Computed values

Compound & Space group & Case & Functional & Remark & Result & experimental value \\
\hline
orthorhombic Sb2Se3 & Pnma & sheet, 2 layers & r²SCAN+D4 & - & IP 5.19 eV & Sb2Se3 (orthorhombic, Pbnm setting, Pnma): ionisation energy = 5.13 eV ((100) face, XPS valence band edge and secondary electron cut-off) \\
rhombohedral ordered GaP0.5Sb0.5 & No. 160 & (11-20) face, 8.3 Å film & GGA-PBE & - & theoretical smallest direct gap 1.084 eV & - \\
Sb4Se3Te3 & C2/m & - & WC & - & theoretical electronic band gap 0.00 eV & Sb2Se1.5Te1.5 (alloy): optical gap = 0.09 eV (optical properties) \\
NaCl-type ScP & - & (001) face, 15.8 Å film & PW91 & doubtful: it includes the strain energy of another functional's geometry & surface energy γ 0.72 J/m2 & - \\
SbBr3 & C2/m & sheet, 1 layer & HSE & - & theoretical electronic band gap 3.19 eV & - \\
orthorhombic ordered Zn0.75Cd0.25P2 & No. 21 & - & PBE+D3 & - & formation enthalpy -0.16 eV per atom & - \\
hexagonal TiMoCS & No. 187 & (11-20) face, 4.8 Å film & GGA-PBE & - & work function Φ 4.45 eV & - \\
cubic Mg2Ge & - & antimony-on-germanium substitution (Sb_Ge), 1 in 8 & r²SCAN & - & cell parameter a 6.406 Å; average bond length at the dopant site (8 nearest neighbors) 2.929 Å; volume change per atom 2.514 % & - \\